Simulation summary

We ran r2SCAN meta-GGA on Ge (P43212) and found that its G_Hill is 55.32 GPa, its polycrystalline Young's modulus (Hill) is 130.8 GPa, its energy difference ΔE relative to the diamond-type (A4) structure is 171.5 meV per atom, its VRH Poisson's ratio is 0.182 and its Vickers hardness predicted by an empirical model is 8.353 GPa. As measured, Ge (Fd-3m) has a shear modulus of 54.6 GPa, a Young's modulus of 138 GPa and a Poisson's ratio of 0.278 (close to -s12/s11, cube-axis value). As measured, Ge (diamond, Fd-3m) has a Vickers hardness of 780 kgf/mm².
We ran DFT (PBEsol) on Cu2ZnSnS4 (I-42m) and found that its atomic volume is 19.4 A^3/atom. In the lab, Cu2ZnSnS4 (I-4) shows a volume of 20.02 Å³/atom (293 K, diffraction).
We ran HSE06 hybrid DFT on HgMgZnS2Se (Pm) and found that its crystal density is 5.020 g/cc, its mean nearest-neighbour distance is 2.450 angstrom, its lattice constant a is 7.049 angstrom, its b lattice parameter is 4.060 angstrom, its c is 10.29 angstrom and its conventional-cell β is 103.2 °.
We ran SCAN+rVV10 on A15 Nb3Ir and found that its calculated electronic band gap is 0.00 eV. Experiment gives Nb3Ir (Pm-3n) a band gap of 0 eV (a metal, no gap).
When CdGa4P4Se (R3m) (applied [1-100]–[11-20] shear of +5.4%) is calculated with DFT (PBEsol) (remark: without LO-TO splitting), the ω_max(Γ) is 369 1/cm.
We ran DFT (PBEsol) on LiO (C2/m) (under uniaxial strain of -2.4% in the [010] direction) and found that its min. optical phonon freq. at Γ (imag. as negative) is 217.3 1/cm, its isotropic average of the lattice thermal conductivity tensor at 300 K is 12.44 W/(m·K) and its directionally averaged lattice thermal conductivity at 300 K without isotope scattering is 12.54 W/(m·K).
When RuPt4 (I4/m) is calculated with WC, the DOS near E_F (about ±0.2 eV) is 1.363 states/eV per atom.
We ran TM on Mg6Pd2Cu (P-3m1) and found that its DOS near E_F (about ±0.2 eV) is 0.367 states/eV per atom.
We ran PET-OMat-S+D3(BJ) (machine-learned potential) on Hf2ZrS2Se4 (C2/m) and found that its G_Hill is 27.52 GPa, its polycrystalline Young's modulus (Hill) is 66.69 GPa and its VRH Poisson's ratio is 0.212.
When YTiRuAg (P4mm) is calculated with HSE06 hybrid DFT, the atomic volume is 18.8 A^3/atom.
We ran HSE06+D3(BJ) on Sb2O3 (P21/c) (biaxially strained by -1.2% in the (010) plane) and found that its calculated electronic band gap is 3.36 eV. When unstrained Sb2O3 (phase not stated) is measured, the band gap is 4.2 eV.
We ran HSE06+D3(BJ) on SnS2 (R-3m) (biaxially strained by -1.6% in the (0001) plane) and found that its calculated electronic band gap is 2.29 eV. Measurements on unstrained SnS2 (hexagonal, P-3m1) find a band gap of 2.3 eV.